Ge3Cl4Br2 [P-3m1] (on the lattice of Sn3Cl4Br2) was studied in SCAN+rVV10, where its calculated lowest direct band-gap energy E_dir equals 2.697 eV.

trigonal Al2MgGeO6 [#164] (biaxial ε∥ = -1.6%, (0001) plane) was studied in r²SCANh, where its calculated lowest direct band-gap energy E_dir equals 1.916 eV.

rhombohedral Zn3Be2S5 [#160] (uniaxial strain ε = +1.2% along [0001]) was studied in HSE06, where its calculated lowest direct band-gap energy E_dir equals 3.851 eV.

PdTeO3 [P21/m] (-1% biaxial strain in the (001) plane) was studied in HSE12, where its calculated lowest direct band-gap energy E_dir equals 2.868 eV and its median photon energy hν for optical transitions equals 7.716 eV.

Within HSE06, Na2CdGeSe3Te [Cm] (on the lattice of Ag2CdGeSe3Te) is found to have a calculated lowest direct band-gap energy E_dir of 1.840 eV.

Within LDA, monoclinic C10H10Cl4N2Pt [#12] is found to have a calculated lowest direct band-gap energy E_dir of 0.554 eV.

In experiments on unstrained BeTe (F-43m), the smallest direct gap is 4.2 eV. BeTe [F-43m] (+1.2% uniaxial strain along [110]) was studied in HSE06, where its calculated lowest direct band-gap energy E_dir equals 4.383 eV, its reciprocal of the direction-averaged inverse hole effective mass equals 0.282 m0, its elastic strain energy equals 1.073 meV atom⁻¹ and its uniaxial stress (tension positive) equals 1.278 GPa.

In experiments on unstrained ZnSe (wurtzite, P63mc), the band gap is 2.8 eV. wurtzite zinc selenide [#186] (uniaxial strain ε = -0.75% along [1-100]) was studied in GLLB-SC, where its calculated lowest direct band-gap energy E_dir equals 2.213 eV.

orthorhombic Ag2SrGeO4 [#23] was studied in HSE06, where its calculated lowest direct band-gap energy E_dir equals 2.323 eV.

CdPb3Zn2O6 [Cmm2] was studied in evGW@r²SCAN, where its calculated lowest direct band-gap energy E_dir equals 2.495 eV.

Experimentally, ZnSnP2 (chalcopyrite, I-42d) has a band gap of 1.45 eV (300 K, direct, undoped). Within SG4, chalcopyrite zinc tin phosphide [#122] (biaxial ε∥ = +3%, (110) plane) is found to have a calculated lowest direct band-gap energy E_dir of 0.419 eV.

As measured, unstrained LaF3 (P-3c1) has a band gap of 9.7 eV. Within r2SCAN, hexagonal lanthanum fluoride [#194] (uniaxial strain ε = +1% along [0001]) (remark: doubtful: the pseudopotential, basis or grid may have caused an error) is found to have a calculated lowest direct band-gap energy E_dir of 8.627 eV.

MnTiO3-II (biaxial ε∥ = -2.4%, (0001) plane) was studied in LAK, where its calculated lowest direct band-gap energy E_dir equals 1.601 eV.

Cs2CuAuI6 [I4/mmm] was studied in HSE06, where its calculated lowest direct band-gap energy E_dir equals 1.577 eV.

Within evGW0@r²SCAN, rhombohedral Mo3S5Se [#146] (with the lattice vectors of Sn3S5Se) is found to have a calculated lowest direct band-gap energy E_dir of 1.242 eV.

C28H16N2 [C2/c] (at 1.5 GPa) was studied in HSE06+D3(BJ), where its calculated lowest direct band-gap energy E_dir equals 2.169 eV.

tetragonal GaYO3 [#99] (with the lattice vectors of BiGaO3) was studied in r²SCAN+D3(BJ), where its calculated lowest direct band-gap energy E_dir equals 4.002 eV.

hexagonal AlLaSiO [#186] (P = 2.5 GPa) was studied in r²SCAN0, where its calculated lowest direct band-gap energy E_dir equals 2.387 eV.

trigonal VSrAsO6 [#149] was studied in LDA, where its calculated lowest direct band-gap energy E_dir equals 1.676 eV.

Within rVV10, monoclinic C3H6CrN2O6 [#11] is found to have a calculated lowest direct band-gap energy E_dir of 1.286 eV.

Within BEEF-vdW, Cu2ZnTiS2Se2 [Fmm2] is found to have a calculated lowest direct band-gap energy E_dir of 0.587 eV.

triclinic C18H12P4 [#2] (P = 1 GPa) was studied in HSE06+D3, where its calculated lowest direct band-gap energy E_dir equals 1.241 eV.

monoclinic InTlK2Sb2 [#8] was studied in TPSSh, where its calculated lowest direct band-gap energy E_dir equals 0.708 eV.

Mg3Al2SiO8 [Cm] (+1% biaxial strain in the (010) plane) was studied in HSE06, where its calculated lowest direct band-gap energy E_dir equals 5.396 eV.

Within evGW@r²SCAN, monoclinic phosphorus pentachloride [#14] is found to have a calculated lowest direct band-gap energy E_dir of 6.268 eV.

monoclinic C4H6N6O3 [#15] (P = 3 GPa) was studied in DD-RSH-CAM, where its calculated lowest direct band-gap energy E_dir equals 5.185 eV.

K2ZnCl2Br2 [I4/mmm] (on the lattice of K2CdCl2Br2) was studied in SCAN, where its calculated lowest direct band-gap energy E_dir equals 3.535 eV.

In the lab, ZrO2 (monoclinic, P21/c) shows a smallest direct gap of 5.3 eV (electron energy loss spectroscopy). Within r2SCAN, anatase-type zirconium dioxide is found to have a calculated lowest direct band-gap energy E_dir of 4.691 eV.

Within DD-RSH-CAM, rhombohedral AuBa2O2Br [#166] is found to have a calculated lowest direct band-gap energy E_dir of 5.010 eV.

orthorhombic carbon diselenide [#64] (P = 3 GPa) was studied in r²SCAN+D3(BJ), where its calculated lowest direct band-gap energy E_dir equals 1.681 eV.

monoclinic C6H4ClNO [#4] (biaxial ε∥ = -1%, (100) plane) was studied in PBEsol+D3(BJ), where its calculated lowest direct band-gap energy E_dir equals 0.590 eV.

Within vdW-DF3-opt2, In3Ga4P6As [Cm] is found to have a calculated lowest direct band-gap energy E_dir of 0.758 eV.